Within r2SCAN+rVV10 with independent particles and HSE06's gap, at long wavelengths, Cs₂Re₂S₅ (cesium rhenium sulfide) [R-3c, No. 167] is found to have an independent-particle birefringence Δn in the long-wavelength limit of 0.031 and a static refractive index in the independent-particle approximation of 2.48.

Ge1 S1 Se1 [Cc, No. 9] was studied in DD-RSH-CAM with spin-orbit coupling, where its computed band gap equals 3.70 eV.

Within GGA-PBEsol, Zr₆CuTe₂ (zirconium copper telluride) [P-62m, No. 189] is found to have a ρ_ph(300 K) along the most conductive axis of 24.18 μΩ·cm, a ρ_max/ρ_min over crystal directions of 8.44, a phonon contribution to the electrical resistivity at 77 K (Ziman formula) of 8.93 μΩ·cm, a temperature coefficient of resistivity (TCR) due to electron-phonon scattering at 300 K of 0.36 % per K, a Drude scattering time τ at 300 K of 17.2 fs and a DFT-PBEsol intraband plasma frequency of 2.20 eV.

Within HSE, Al3 Li2 N1 O4 [R-3m, No. 166] is found to have a computed band gap of 6.23 eV.

Within HSE06+D3, Bi2Te2S [R-3m] is found to have a computed band gap of 0.44 eV. Experiment gives Bi2Te2S (R-3m) a band gap of 0.22 eV (polycrystal, from the Seebeck coefficient against temperature).

Within r²SCAN, ZrP₃ (zirconium phosphide) [Pnma, No. 62] is found to have a magnetic moment per atom of 0.00 μB per atom.

Within PBEsol, with the gap widened to HSE06's, Sr2OBr2 [Ibam] (carriers: electrons) is found to have a high-frequency dielectric constant with the band gap corrected to the HSE06 value of 3.1 and a static dielectric constant with the band gap corrected to the HSE06 value of 10.3.

Within r2SCAN+rVV10, Cs3AlCl6 [Fm-3m] is found to have an enthalpy of formation of -2.17 eV per atom.

Within r²SCAN, C1 Ge2 [I4₁/amd, No. 141] is found to have a volume of 15.2 Å³ per atom.

tetragonal LaVO₄ [I4₁/amd, No. 141] (temperature: 300, grain: 20) was studied in r²SCAN, where its r2SCAN-BTE phonon thermal conductivity at 300 K, maximised over all directions equals 9.96 W/m·K, its average LTC at 300 K excluding isotope scattering, from r2SCAN Boltzmann transport calculations equals 8.11 W/m·K, its 4-phonon to total scattering rate ratio for heat-carrying modes (phonon BTE, r2SCAN, 300 K) equals 8 % and its phonon mean free path at which the normalized cumulative κ_L reaches 0.5 (BTE with r2SCAN, T = 300 K) equals 37.9 nm.

Within HSE, Na₂CaTa₂O₇ (sodium calcium tantalum oxide) [I4/mmm, No. 139] is found to have a volume of 13.1 Å³ per atom.

CaBe₂Ge₂ (calcium beryllium germanide) [P4/nmm, No. 129] was studied in r2SCAN, for the best-conducting or the mean polarisation, where its lowest plasmon energy for the electric field along the most conductive direction or averaged over directions equals 15.56 eV.

Within r²SCAN, La₂Yb₂Sb₃ (lanthanum ytterbium antimonide) [I4/mmm, No. 139] is found to have a computed band gap of 0.00 eV.

Within r²SCAN, Na₄IrGe (sodium iridium germanide) [I422, No. 97] is found to have a r2SCAN resistivity of a square wire of width 8 nm at 300 K of 13.4 μΩ·cm.

I3 P1 Pb1 Zn2 [Amm2, No. 38] was studied in r2SCAN+rVV10, where its ρ_calc equals 5.23 g cm⁻³, its decomposition energy (negative if stable) equals 123 meV per atom and its cohesive energy E_c equals 2.49 eV per atom.

ilmenite NaSbO3 [R-3] was studied in HSE, where its computed E_g (direct) equals 4.93 eV. Experiment gives it a band gap of 3.6 eV (ilmenite).